Calculated properties

Crystal, Symmetry, System, expt., Theory, Remark, Result
Te2W, "R3m, No. 160", -, -, optPBE-vdW, -, volume 27.2 Å³/atom
AgO2Pd, "P63/mmc, No. 194", -, -, DFT-LDA, -, volume 12.7 Å³/atom
MoO8Sr2W, "I-4, No. 82", -, -, DFT (PBEsol), -, longitudinal speed of sound in a polycrystal 4.558 km/s; transverse speed of sound in a polycrystal 2.431 km/s; elastic Debye temperature 332.0 K
Ga2O4Sr, "P21, No. 4", -, -, HSE06 hybrid DFT, -, bulk modulus 68 GPa
Cd3PbS4, "Cm, No. 8", -, -, HSE06 hybrid DFT, -, theoretical smallest direct gap 2.775 eV
Al3GaN4, "C2/m, No. 12", -3% biaxial strain in the (001) plane, -, DFT (PBEsol), -, volume 8.2 Å³/atom
In6SSe2Te3, "P1, No. 1", -, -, vdW-DF3-opt2, -, mean electron effective mass 0.16 m_e
O8PbSiSn2, "Cmm2, No. 35", -, -, DFT (PBEsol), -, transverse speed of sound in a polycrystal 3.494 km/s; elastic Debye temperature 516.0 K
AlBaMg, "I4/mmm, No. 139", "+2% uniaxial strain along [110], other dimensions held", -, DFT (PBEsol), -, lowest optical phonon at the zone centre (negative if imaginary) 66.06 cm⁻¹
hcp Ru, -, "+3% uniaxial strain along [11-20], other dimensions held", -, r2SCAN meta-GGA, -, mean distance to the nearest neighbour 2.649 Å; shortest distance from Ru to its first shell of neighbours 2.649 Å; longest distance from Ru to its first shell of neighbours 2.782 Å
Sr2MnO2Cl2, I4/mmm, +1.6% uniaxial strain along [001], -, PBEsol+SOC, -, net magnetic moment 0.66 μB/atom
CuGa2Pd, "Fm-3m, No. 225", -, -, GAM, -, volume 14.6 Å³/atom
Sb2TiV5, "P-4m2, No. 115", -, -, r2SCAN meta-GGA, -, resistivity from phonons at 300 K (in the basal plane) 104.6 μΩ cm; resistivity from phonons at 300 K (along c) 83.78 μΩ cm; electron-phonon coupling constant λ 0.715; electrons' mean free path at 300 K 1.722 nm
Pb3SeTe2, "P-3m1, No. 164", -, -, PET-OMAD-S (machine-learned potential), -, volume 31.7 Å³/atom
AuY, "P63/mmc, No. 194", -, -, r2SCAN meta-GGA, doubtful, mean Fermi velocity 5.544 10⁵ m/s
SO2, P212121, at 2 GPa, SO2 (Aea2) at ambient pressure: highest zone-centre phonon 1322 cm⁻¹ (infrared absorption), vdW-DF-C09, without LO-TO splitting, highest zone-center phonon frequency 1193 cm-1